Calculated properties

At the PET-OMat-S (machine-learned potential) level, bcc Fe in Im-3m (at 2 GPa) shows a volume of 11 Å³ per atom. When Fe (Im-3m) at ambient pressure is measured, the volume is 11.70 Å³/atom (8 K, diffraction).

At the LDA level, α-ferric fluoride shows a volume of 11 Å³ per atom. In the lab, FeF3 (R-3c) shows a volume of 12.98 Å³/atom (diffraction).

According to PBEsol, L12 titanium trialuminide in Pm-3m, cubic has a volume of 15 Å³ per atom.

At the PBEsol level, tetragonal Hf3ZrS8 in P-42m, tetragonal shows a crystal density of 6.197 g/cm³, a mean NN distance of 2.504 Å, a unit cell dimension a of 6.155 Å, a c-axis length of 6.246 Å and an average S-site bond length (2 nearest neighbors) of 2.551 Å.

According to LDA, Cd3HgS4 in P-43m (on the lattice of Cd3HgSe4) has a bulk modulus B of 35 GPa.

At the GFN1-xTB (tight binding) level, monoclinic SnC8Si in Cm, monoclinic shows a bulk modulus B of 324 GPa.

At the PBE+D3(BJ) level, trigonal AuSbPF in P3m1, trigonal shows a volume of 21 Å³ per atom.

At the rev-vdW-DF2 level, monoclinic AlBAs2 in C2/m, monoclinic shows a density of states within about 0.4 eV of the Fermi energy of 0.103 states/eV per atom.

At the SevenNet-0 (machine-learned potential) level, trigonal NbSi7C8 in P3m1, trigonal shows a modulus of rigidity (Hill average) of 105.8 GPa, a Young's modulus (Voigt–Reuss–Hill average) of 270.8 GPa, an elastic stiffness coefficient c11 of 360.7 GPa, an elastic stiffness coefficient c12 of 138.0 GPa, an elastic stiffness coefficient c13 of 109.9 GPa and an elastic stiffness coefficient c33 of 406.1 GPa.

At the PBE level, BeO in F-43m shows a volume of 7 Å³ per atom. Measurements on BeO (P63mc) find a volume of 6.90 Å³/atom (diffraction).

According to r2SCAN+rVV10, MnFePtPd in Pmmm (remark: doubtful: the average over energy may be far from the value at the Fermi level itself, and can even change the other way) has a density of states within about 0.4 eV of the Fermi energy of 0.587 states/eV per atom.

According to PBEsol, tetragonal tungstia in P4/nmm, tetragonal (+1% uniaxial strain along [110]) has a calculated band-gap energy of 0.5 eV. As measured, unstrained WO3 (monoclinic) has a band gap of 2.6 eV (approximate value).

According to MACE-MPA-0 (machine-learned potential), orthorhombic SiGe in Imm2, orthorhombic has a modulus of rigidity (Hill average) of 44.07 GPa and a Young's modulus (Voigt–Reuss–Hill average) of 111.5 GPa.

At the r2SCAN level, AgCrS2 in R3m (-1% uniaxial strain along [0001]) shows an average lateral strain of 0.355 %.

According to GW (G₀W₀@PBE), tetragonal InSc2AlN4 in P-4m2, tetragonal has a calculated band-gap energy of 2.5 eV.

At the r2SCAN+D3(BJ) level, trigonal tellurium in P3_121, trigonal (-1.5% uniaxial strain along [11-20]) shows a strain energy of 0.554 meV atom⁻¹ and a uniaxial stress (tension positive) of -0.322 GPa.

According to PBEsol, monoclinic TaSbO5 in Pm, monoclinic has a unit cell dimension a of 3.867 Å, a b-axis length of 3.834 Å, a c-axis length of 6.752 Å, a crystal density of 6.578 g/cm³ and a mean NN distance of 1.924 Å.

According to PBE, tetragonal HfTiO4 (hafnium titanate) in I-4m2, tetragonal (remark: doubtful) has an electron band mass of 0.83 m_e.

At the PET-OMat-S (machine-learned potential) level, rhombohedral CdSnS2 in R-3m, rhombohedral (remark: without LO-TO splitting) shows a top zone-centre optical mode of 220 cm⁻¹.

At the PBE+D2 level, GaN in P63/mmc (remark: doubtful: it includes the strain energy of another functional's geometry) shows an energy relative to zinc blende of 595.2 meV atom⁻¹.

According to PBE, orthorhombic FeCo2B in Pnma, orthorhombic has a magnetic moment of 1.1 μB/atom.

According to r2SCAN, Lu2CdS4 in Fd-3m (+0.8% biaxial strain in the (001) plane) has a strain energy of 0.628 meV atom⁻¹ and a ⟨σ∥⟩ (tension positive) of 0.615 GPa.

According to LDA, hexagonal Ni6As2P in P-6, hexagonal (+2.25% biaxial strain in the (0001) plane) (remark: doubtful: the k-mesh, or the interpolation on it, may be too coarse) has a density of states within about 0.2 eV of the Fermi energy of 0.665 states/eV per atom.

At the PBEsol level, α-thorium disilicide shows a volume of 20 Å³ per atom. Experiment gives it a volume of 20.35 Å³/atom (diffraction).

At the r2SCAN level, CaCu5 in P6/mmm (+0.5% biaxial strain in the (0001) plane) shows a unit cell dimension a of 5.095 Å, a c-axis length of 3.971 Å, a crystal density of 6.655 g/cm³, a mean NN distance of 2.549 Å, a minimum distance from Ca to its nearest neighbors of 2.941 Å and a longest Ca–X distance (X = first-shell neighbor) of 3.230 Å. When unstrained CaCu5 (CaCu5 type, P6/mmm) is measured, a = 5.09, c = 4.09 Å.

According to PBEsol, HfZn in Pm-3m has a polycrystalline longitudinal elastic wave velocity vl of 4.104 km s⁻¹, a transverse acoustic velocity vT in polycrystalline form of 2.106 km s⁻¹ and an elastic Debye temperature θD of 271.9 K.

According to PBE, trigonal MoVC2 in P-3m1, trigonal has a volume of 10 Å³ per atom.

At the PBE level, cubic V3WNi2C in Fd-3m, cubic shows a formation enthalpy of -0.2 eV/atom.

According to PBE, In3Al2P5 in R3m has a volume of 24 Å³ per atom.

According to PBE, trigonal CrNiSe2 in P-3m1, trigonal (at 2.5 GPa) has a density of states within about 0.2 eV of the Fermi energy of 0.587 states/eV per atom, a mean magnitude of the group velocity on the Fermi surface of 3.204 10⁵ m/s, a DOS spin polarization near EF of 54.71 % and a maximum local spin moment of 2.737 μ_B.

According to PBE, tetragonal GdSeS in P4/nmm, tetragonal (+2.25% shear strain between [100] and [001]) has a maximum local spin moment of 6.729 μ_B, a strain energy of 1.248 meV atom⁻¹ and a stress in shear of 0.810 GPa.

According to PBEsol, tetrataenite (NiFe) (+1.6% uniaxial strain along [001], other dimensions held) has a density of states within about 0.2 eV of the Fermi energy of 0.645 states/eV per atom, a mean magnitude of the group velocity on the Fermi surface of 4.562 10⁵ m/s, a DOS spin polarization near EF of -33.32 %, a maximum local spin moment of 2.553 μ_B and a uniaxial stress (tension positive) of 5.213 GPa. As measured, unstrained NiFe (alloy, Fm-3m) has an ordered moment of 2.6 μB (for Fe, neutron diffuse scattering).